Calculated properties

At the PBEsol level, W4Ni (I4/m) shows a volume of 14.8 Å3/atom.

According to r2SCAN, Ir3Se2Te4 (C2/m) (-1.5% uniaxial strain along [100]) has a volume of 22.5 Å3/atom.

At the r2SCAN level, Mg4Ge3Se5Te2 (R3m) (-3% biaxial strain in the (0001) plane) shows a volume of 21.9 Å3/atom.

At the SevenNet-l3i5 (machine-learned potential) level, SrMgPt4Sn2 (R-3m, no. 166) shows a volume of 20.8 Å3/atom.

At the r2SCAN level, CaZn (Pm-3m) shows a volume of 24.4 Å3/atom.

According to SevenNet-0 (machine-learned potential), Fe7Cr6 (R-3m, no. 166) has a volume of 11.3 Å3/atom.

At the HSE06+D3 level, CNH6F (R3m, no. 160) shows a volume of 8.2 Å3/atom.

At the PET-OMat-S (machine-learned potential) level, SrCu2Se4 (I41/a, no. 88) shows a volume of 25.5 Å3/atom.

Experiment gives Pt3Sn (Pm-3m) a volume of 16.00 Å³/atom (diffraction). At the LDA level, Pt3Sn (Fm-3m, no. 225) shows a volume of 16.1 Å3/atom.

According to r2SCAN, Ti3B2O (C2/m, no. 12) has a volume of 10.8 Å3/atom.

According to rVV10, CH3F (P21/c, no. 14) (at 2 GPa) (remark: doubtful: the cells may differ in a second way, such as a distortion that only some of them made, so their differences needn't come from the stated change) has a volume of 7.6 Å3/atom.

Experiment gives C8H6O4 (P-1) at ambient pressure a volume of 9.85 Å³/atom (298 K, diffraction). At the rev-vdW-DF2 level, C8H6O4 (P-1, no. 2) (at 2 GPa) shows a volume of 8.5 Å3/atom.

At the r2SCAN level, Rh7Ni2 (P-31m, no. 162) shows a volume of 13.2 Å3/atom.

At the rVV10 level, TaNbHf2Se6Te2 (P3m1, no. 156) shows a volume of 25.5 Å3/atom.

According to PET-MAD-S 1.6 (machine-learned potential), Mg2Au2Ga (Immm) has a volume of 18.8 Å3/atom.

At the GFN1-xTB (tight binding) level, NbS2 (P63/mmc, no. 194) (remark: doubtful: it relaxed to a cell whose proportions differ from the given one's by over 8%) shows a volume of 15.5 Å3/atom.